Simulation summary

With DFT-HSE06, we obtain for Sr2CuInO3Se (P4/nmm) an atomic volume of 16.9 Å3/atom.
With mBEEF, we obtain for rutile-type TaO2 a calculated E_g of 0.00 eV. When TaO2 (P42/mnm) is measured, the band gap is 0.3 eV (film, spectroscopic ellipsometry).
With AM05, we obtain for ordered ZrNbAl0.5Ga0.5 (Cmcm) (remark: doubtful: it includes the strain energy of another functional's geometry) a ZrNbGa–ZrNbAl mixing energy (I4/mmm endmembers as reference) of 1.789 meV atom⁻¹.
Calculations on Zr2WV3 (R-3m) with DFT-r2SCAN yield a near-Fermi-level density of states (DOS, window half-width ≈ 0.2 eV) of 1.482 states/eV per atom, a Drude plasma energy ħω_p averaged over directions of 3.500 eV, an ω_p (basal plane) of 3.419 eV, a c-axis Drude plasma frequency of 3.655 eV, a (ρλ)_avg over directions of 9.947 10⁻¹⁶ Ω m² and an in-plane ρλ product of 10.50 10⁻¹⁶ Ω m².
With DFT (LDA), we obtain for MgPbHg2S4 (Cm) (remark: doubtful: it includes the strain energy of another functional's geometry) an E_form of -0.64 eV per atom.
With r2SCAN+D3(BJ), we obtain for CsH2I (Pmmn) a min. optical phonon freq. at Γ (imag. as negative) of -188.6 cm⁻¹.
Calculations on ordered AlP0.5As0.5 (P3m1) (biaxially strained by -2.4% in the (0001) plane) with DFT-PBEsol yield a strain energy per atom of 14.21 meV atom⁻¹ and an average in-plane normal stress (+ tensile, − compressive) of -4.461 GPa.
With DFT (LDA), we obtain for ScTiB4 (Immm) a near-Fermi-level density of states (DOS, window half-width ≈ 0.2 eV) of 0.236 states/eV per atom.
Calculations on KBaOH (P4/nmm) with DFT-PBEsol yield an E_form of -1.16 eV per atom.
Calculations on Ga4PAs3 (P-4m2) (on the lattice of Al4PAs3) with revM06 yield a calculated smallest direct gap of 2.974 eV. As measured, Ga4PAs3 (alloy, F-43m) has a band gap of 1.72 eV (film, photoluminescence).
Calculations on SnO2 (I-42d) with PET-OMAD-S (machine-learned potential) yield an atomic volume of 21.7 Å3/atom. Measurements on SnO2 (P42/mnm) find a volume of 11.97 Å³/atom (diffraction).
Calculations on VIr (Pm-3m) with DFT-r2SCAN yield an atomic volume of 14.1 Å3/atom. In experiments on VIr (P4/mmm), the volume is 14.00 Å³/atom (diffraction).
With optB86b-vdW, we obtain for MgAt2 (P4_2/nmc) an atomic volume of 43.2 Å3/atom.
Calculations on B6P2AsSb3 (P3m1) with DFT-r2SCAN yield a length of lattice vector a of 3.483 Å, a cell parameter along the c axis of 17.33 Å, a crystal density of 5.171 g cm⁻³, a mean nearest-neighbor separation of 2.082 Å, a d_min(B–first shell) of 1.955 Å and a distance from B to its farthest first-shell neighbor of 2.299 Å.
Calculations on NbRu2Al (Fm-3m) (biaxially strained by +1.5% in the (001) plane) with PET-OMat-S (machine-learned potential) yield a min. optical phonon freq. at Γ (imag. as negative) of 186.1 cm⁻¹.
With MACE-MPA-0 (machine-learned potential), we obtain for ordered Sr0.5Ba0.5O2 (C2/m) an E_form of -2.04 eV per atom.